With PET-OMat-S (machine-learned potential), we obtain for LaAu3SiAl [P2/m, No. 10] a formation energy from the elements of -0.56 eV atom⁻¹.
With MACE-MPA-0 (machine-learned potential), we obtain for ScAlO3 [R32, No. 155] (R32 atomic arrangement with 88% mixed pairs) a cell volume per atom of 10.3 A^3/atom. Measurements on ScAlO3 (Pnma) find a volume of 9.30 Å³/atom (diffraction).
Calculations on AuGaBr4 [C2/m, No. 12] with PET-OMat-S+D3(BJ) (machine-learned potential) (remark: without LO-TO splitting) yield a highest-frequency Γ mode without LO–TO splitting of 319 cm⁻¹.
With PBE, we obtain for Zr2V2WRe [C2/m, No. 12] a calculated VBM–CBM gap of 0.00 eV.
Calculations on GeSi2O6 [C2, No. 5] (uniaxially strained by -1.5% along [001]) with PBEsol yield a m_e* of 0.53 m0.
Calculations on tetragonal perovskite SrHfO3 (-0.8% (001) biaxial strain) with PBE (remark: doubtful) yield a m_h* (harmonic average over directions) of 2.304 m0.
Calculations on SrSn2Si2 [P-3m1, No. 164] with LDA (remark: doubtful) yield a density of states within about 0.2 eV of the Fermi energy of 0.265 states/eV per atom.
Calculations on CoCuIn3 [P3m1, No. 156] with PBE yield a c-axis resistivity scaling figure of merit (ρ_0λ) of 25.89 10⁻¹⁶ Ω m².
Calculations on ordered In0.5Ga0.5Sb [P3m1, No. 156] with PBEsol yield a C44 of 18.98 GPa, a ν (Hill average) of 0.285, an estimated Vickers hardness (empirical correlation) of 3.491 GPa, an aggregate compressional wave velocity V_P of 3.698 km s⁻¹, a transverse wave speed c_T in a polycrystalline solid of 2.027 km s⁻¹ and a Θ_D (elastic) of 212.9 K.
Calculations on VW3Ge4Si4 [Imm2, No. 44] with MACE-MPA-0 (machine-learned potential) yield a bulk modulus K of 190 GPa.
With PBE, we obtain for Sr2TiSnO6 [Fm-3m] (-2.4% uniaxial strain along [110], other dimensions held) an E_strain of 7.072 meV per atom and an applied uniaxial stress (σ > 0 for tension) of -7.179 GPa.
Calculations on Cd4S2SeTe [Pm, No. 6] with rev-vdW-DF2 (remark: doubtful: it relaxed to a cell whose proportions differ from the given one's by over 8%) yield a formation energy from the elements of -0.45 eV atom⁻¹.
Calculations on YTaO4 [P-4m2, No. 115] (at 8 GPa) with PBEsol yield a cell volume per atom of 10.8 A^3/atom. Experimentally, YTaO4 (P2/c) at ambient pressure has a volume of 12.21 Å³/atom (diffraction).
Calculations on B5AlSb6 [Cm, No. 8] with PBE yield a formation energy from the elements of 0.36 eV atom⁻¹.
With PBE, we obtain for MgCaF4 [Cmmm, No. 65] a lowest zone-center optical phonon frequency (negative if imaginary) of 68.37 cm⁻¹.
With PBEsol, we obtain for antiperovskite Cr3GaN [Pm-3m] a bulk modulus K of 262 GPa.